Calculated properties

Cu2Sb3Sn (Amm2), at 1.5 GPa by PET-MAD-S 1.6 (machine-learned potential) → volume 22.4 Å³ per atom
Cd6Hg2MgZnTe10 (Pm), +1% biaxial strain in the (001) plane by DFT (PBE) (remark: doubtful: the gap is so narrow that the bands may be inverted) → hole mass (harmonic mean over directions) 0.083 m_e
Ge₂STe (P4/mmm) by DFT (PBE) → lowest optical phonon at the zone centre (negative if imaginary) -157.5 cm⁻¹
SnSi₂ (P3m1) by PBE0 → calculated smallest direct gap 1.177 eV
ZrTi₂SrO₆ (P4/mmm), pressurized to 12 GPa by DFT (PBEsol) → calculated band gap 0.00 eV
TaSTe (P6̄m2), keeping the ReSTe lattice by r²SCAN+rVV10 → calculated band gap 0.00 eV
Bi₈Se₃S (P3m1) by PBE+D3(BJ) → formation energy -0.18 eV per atom
rock-salt MgS (Fm-3m), at 2.5 GPa by DFT (PBE) → volume 17.3 Å³ per atom [lab value: MgS (Fm-3m) at ambient pressure: volume 17.61 Å³/atom (diffraction)]